Calculated properties

Formula & Space group & Case & Theory & Result & measured \\
\hline
LuYO3 & P3m1 & - & GGA-PBE & harmonic average of the effective mass of holes over crystal directions 0.894 m_e & - \\
MnSn & No. 198 & - & rev-vdW-DF2 & net spin moment 1.11 Bohr magnetons per atom & - \\
LaTiO$_2$S & No. 123 & at p = 4 GPa & AM05 & mean density of states in a window of roughly ±0.2 eV centred on E$_F$ 0.361 states/eV per atom & - \\
TaNbC$_2$ & No. 187 & - & PBEsol+SOC & calculated VBM–CBM gap 0.00 eV & - \\
Pb$_2$TiSnO$_6$ & No. 123 & - & r²SCAN & calculated VBM–CBM gap 2.19 eV & - \\
lithium tetrachloroaluminate & No. 112 & - & GGA-PBEsol & V/N 26.5 A^3/atom & LiAlCl4 (P21/c): volume = 24.63 Å³/atom (diffraction) \\
Fe$_3$Cu$_4$In & No. 47 & - & LDA & density of states at the Fermi energy 0.907 states/eV per atom; spin polarization near the Fermi level -72.03 %; largest local magnetic moment (spin contribution) 2.439 μB & - \\
Fe$_3$CoPt$_3$Ni$_5$ & No. 25 & biaxially strained by -1.5% in the (001) plane & GGA-PBE & lattice parameter a 3.632 Å; cell length b 3.640 Å; c-axis lattice parameter 11.17 Å; mass density 12.43 g/cm3; average distance from each atom to its closest neighbor 2.546 Å; minimum distance from Fe to its nearest neighbors 2.491 Å & - \\